Computed values

1. hexagonal ordered Sc<sub>0.5</sub>Al<sub>0.5</sub>N in P-6m2: LDA a 3.495 Å, unit-cell parameter c 4.303 Å, calculated density 3.646 g cm⁻³, mean nearest-neighbour distance 2.018 Å, shortest interatomic distance d<sub>min</sub> 2.018 Å
2. trigonal ordered Ga<sub>0.5</sub>In<sub>0.5</sub>As<sub>0.5</sub>Sb<sub>0.5</sub> in P3m1: LDA a 4.261 Å, unit-cell parameter c 7.028 Å
3. D019 YAl3 in P63/mmc: r²SCAN a 6.297 Å, unit-cell parameter c 4.558 Å; vs expt.: a = 6.299, c = 4.584 Å (hexagonal, low-temperature)
4. orthorhombic ordered Ga<sub>0.5</sub>Al<sub>0.5</sub>N in Pmc2<sub>1</sub>: PBEsol a 3.148 Å, lattice parameter b 5.441 Å, unit-cell parameter c 5.097 Å
5. Mg4ZnO5 in C2/m, Cl substituting for O (next to 4 Mg and 2 Zn), 1 in 15: PBE a 10.24 Å, lattice parameter b 3.074 Å, unit-cell parameter c 7.608 Å, ⟨d⟩ from the doped site to its 6 NNs 2.426 Å, ΔV<sub>atom</sub>/V<sub>atom</sub> 7.340 %
6. PbSnO2 in Pmm2: rVV10 a 3.978 Å, lattice parameter b 11.95 Å, unit-cell parameter c 4.989 Å
7. ilmenite-type magnesium titanate: PBE a 5.096 Å, unit-cell parameter c 14.03 Å, calculated density 3.793 g cm⁻³, mean nearest-neighbour distance 1.911 Å, mean bond length at the Ti site for 3-fold coordination 1.871 Å; vs expt.: a = 5.055, c = 13.894 Å (ilmenite-type rhombohedral, powder XRD), density = 3.84 g/cm³ (rhombohedral)
8. tetragonal SrCu<sub>2</sub>Sb<sub>2</sub> in P4/nmm: PBEsol a 4.524 Å, unit-cell parameter c 10.66 Å, calculated density 6.974 g cm⁻³, mean nearest-neighbour distance 2.756 Å, shortest interatomic distance d<sub>min</sub> 2.542 Å; vs expt.: a = 4.516, c = 10.901 Å (CaBe2Ge2-type tetragonal, 300 K, powder XRD)
9. Si3C2Ge in P21: PBEsol a 4.783 Å, lattice parameter b 4.745 Å, unit-cell parameter c 7.385 Å
10. cubic Si<sub>4</sub>GeC<sub>3</sub> in P-43m, point defect N<sub>C</sub>, x_N = 8.33%: r²SCAN a 4.650 Å, ⟨d⟩ from the doped site to its 4 NNs 1.983 Å, ΔV<sub>atom</sub>/V<sub>atom</sub> -0.650 %
11. In4TeSeS2 in Cm: PBE+D3(BJ) a 17.02 Å, lattice parameter b 4.032 Å, unit-cell parameter c 6.961 Å, calculated density 5.135 g cm⁻³, mean nearest-neighbour distance 2.596 Å, conventional unit cell angle β 98.84 degrees
12. triclinic In<sub>7</sub>As<sub>4</sub>Sb<sub>3</sub> in P1, point defect Sn<sub>Sb</sub> (site 1 of 2), substitution level 1/6: r²SCAN a 6.305 Å, lattice parameter b 7.704 Å, unit-cell parameter c 9.975 Å, ⟨d⟩ from the doped site to its 4 NNs 2.783 Å, ΔV<sub>atom</sub>/V<sub>atom</sub> -0.256 %
13. rhombohedral ordered Sn<sub>0.5</sub>Ge<sub>0.5</sub>Se<sub>0.5</sub>Te<sub>0.5</sub> in R3m: PBE a 4.247 Å, unit-cell parameter c 21.80 Å, calculated density 5.820 g cm⁻³, mean nearest-neighbour distance 2.867 Å, shortest interatomic distance d<sub>min</sub> 2.864 Å
14. TaTe2 in P63/mmc: PBE+D3(BJ) a 3.639 Å, unit-cell parameter c 13.11 Å
15. hexagonal MnNiP in P-62m, point defect Cu<sub>Ni</sub>, x_Cu = 11.1%: PBEsol a 5.806 Å, unit-cell parameter c 3.386 Å, ⟨d⟩ from the doped site to its 4 NNs 2.273 Å, ΔV<sub>atom</sub>/V<sub>atom</sub> 0.368 %
16. tetragonal ScTaFeCo in P4mm: PBE a 3.076 Å, unit-cell parameter c 6.304 Å, calculated density 9.486 g cm⁻³, mean nearest-neighbour distance 2.642 Å, shortest interatomic distance d<sub>min</sub> 2.587 Å
17. trigonal ordered Si<sub>0.5</sub>Ge<sub>0.25</sub>Sn<sub>0.25</sub> in P3m1, point defect Ga<sub>Si</sub> (next to 3 Si and 1 Sn), x_Ga = 5.56%: PBE a 4.084 Å, unit-cell parameter c 6.861 Å, ⟨d⟩ from the doped site to its 4 NNs 2.525 Å, ΔV<sub>atom</sub>/V<sub>atom</sub> 0.121 %
18. ordered Sn<sub>0.5</sub>Ge<sub>0.5</sub>O<sub>2</sub>, (010) slab, thickness t ≈ 7 Å (ordered-cell indices): PBEsol a 4.911 Å, lattice parameter b 4.927 Å, mean nearest-neighbour distance 1.883 Å, thickness between the outermost atoms 6.630 Å
19. tetragonal Co<sub>3</sub>Cu<sub>3</sub>Cd<sub>2</sub>N<sub>2</sub> in P-4m2, point defect Mn<sub>Cu</sub> (site 2 of 2), x_Mn = 8.33%: PBE a 3.890 Å, unit-cell parameter c 7.873 Å, ⟨d⟩ from the doped site to its 2 NNs 1.912 Å, ΔV<sub>atom</sub>/V<sub>atom</sub> 0.114 %
20. triclinic Cs<sub>2</sub>SiSe<sub>4</sub> in P-1: PBEsol a 7.554 Å, lattice parameter b 8.464 Å, unit-cell parameter c 9.593 Å
21. monoclinic InScAl<sub>2</sub>O<sub>6</sub> in P2<sub>1</sub>/c: PBE a 8.511 Å, lattice parameter b 5.137 Å, unit-cell parameter c 5.158 Å, calculated density 4.569 g cm⁻³, mean nearest-neighbour distance 1.851 Å, conventional unit cell angle β 93.28 degrees
22. tetragonal InTe (indium monotelluride) in I4/mcm: PBEsol a 8.308 Å, unit-cell parameter c 7.045 Å; vs expt.: a = 8.437, c = 7.139 Å (TlSe type, tetragonal)
23. orthorhombic Sn<sub>7</sub>ZnO<sub>8</sub> in Pmm2: r2SCAN+D3(BJ) a 3.815 Å, lattice parameter b 7.561 Å, unit-cell parameter c 9.519 Å
24. rhombohedral PtTe in R-3m: rev-vdW-DF2 a 3.991 Å, unit-cell parameter c 20.13 Å; vs expt.: a = 3.963, c = 19.98 Å (diffraction)